Crystal & Symmetry & System & Functional & Result & measured \\
\hline
ordered Ge0.25Si0.75O2 & C2 & uniaxially strained by -2.4% along [010] & GGA-PBEsol & a-axis length 7.131 angstrom; unit cell dimension b 6.940 angstrom; c-axis length 7.000 angstrom; ρ 2.731 g/cm³; mean nearest-neighbor separation 1.634 angstrom; shortest bond length from O to its first coordination sphere 1.620 angstrom & - \\
Fe1 Hg1 Ni1 Pb1 & P4mm & - & GGA-PBEsol & a-axis length 3.186 angstrom; c-axis length 6.547 angstrom; ρ 13.05 g/cm³; mean nearest-neighbor separation 2.735 angstrom & - \\
Ca3 Co2 P4 Pt2 & P-3m1 & - & GGA-PBE & a-axis length 3.950 angstrom; c-axis length 15.11 angstrom & - \\
LaTe3 & Cmcm & - & PBE+D3(BJ) & a-axis length 4.382 angstrom; unit cell dimension b 26.01 angstrom; c-axis length 4.371 angstrom; ρ 6.957 g/cm³; mean nearest-neighbor separation 3.162 angstrom; shortest bond length from Te to its first coordination sphere 3.094 angstrom & a = 4.404, c = 4.421 Å (single crystal, synchrotron X-ray diffraction, on the paper's own axes), density = 6.88 g/cm³ (orthorhombic (pseudotetragonal)) \\
Al1 Pr1 Sn1 & I41md & under biaxial strain of +1.5% in the (001) plane & GGA-PBE & a-axis length 4.527 angstrom; c-axis length 15.83 angstrom; ρ 5.867 g/cm³; mean nearest-neighbor separation 2.896 angstrom; shortest bond length from Al to its first coordination sphere 2.616 angstrom; first-shell Al bond distance (max.) 2.632 angstrom & - \\
ordered In0.5Ga0.5Bi & P4/mmm & under biaxial strain of +4.5% in the (001) plane & GGA-PBE & a-axis length 4.215 angstrom; c-axis length 6.645 angstrom; ρ 8.476 g/cm³; mean nearest-neighbor separation 3.285 angstrom; shortest bond length from Bi to its first coordination sphere 3.249 angstrom; first-shell Bi bond distance (max.) 4.215 angstrom & - \\
Au5 Cl4 H1 & I4/mmm & - & r2SCAN+D3(BJ) & a-axis length 10.88 angstrom; c-axis length 3.990 angstrom; ρ 7.927 g/cm³; mean nearest-neighbor separation 2.188 angstrom; shortest bond length from Cl to its first coordination sphere 2.439 angstrom; first-shell Cl bond distance (max.) 2.439 angstrom & - \\
Ag6 C1 Se1 & P-6m2 & under 12 GPa & GGA-PBEsol & a-axis length 4.320 angstrom; c-axis length 7.606 angstrom; ρ 9.971 g/cm³; mean nearest-neighbor separation 2.394 angstrom; d_avg (Ag site to first-shell neighbours) 2.577 angstrom & - \\
ScGaO3 & R3c & -1% uniaxial strain along [0001] & GGA-PBEsol & a-axis length 5.186 angstrom; c-axis length 13.60 angstrom; ρ 5.116 g/cm³; mean nearest-neighbor separation 1.959 angstrom; shortest bond length from Ga to its first coordination sphere 1.934 angstrom; first-shell Ga bond distance (max.) 2.099 angstrom & - \\
F1 Sc1 Te3 Zn2 & P-6m2 & - & GGA-PBEsol & a-axis length 3.931 angstrom; c-axis length 10.79 angstrom; ρ 6.638 g/cm³; mean nearest-neighbor separation 2.642 angstrom & - \\
ordered In0.4Ga0.6P & R3m & under biaxial strain of -0.75% in the (0001) plane & GGA-PBEsol & a-axis length 3.939 angstrom; c-axis length 49.02 angstrom; ρ 4.490 g/cm³; mean nearest-neighbor separation 2.384 angstrom; shortest bond length from In to its first coordination sphere 2.478 angstrom; first-shell In bond distance (max.) 2.539 angstrom & - \\
Fe9 Ni1 Pd1 Pt1 & Amm2 & under biaxial strain of -4.5% in the (100) plane & GGA-PBEsol & a-axis length 3.879 angstrom; unit cell dimension b 4.893 angstrom; c-axis length 14.69 angstrom; ρ 10.28 g/cm³; mean nearest-neighbor separation 2.389 angstrom; shortest bond length from Fe to its first coordination sphere 2.325 angstrom & - \\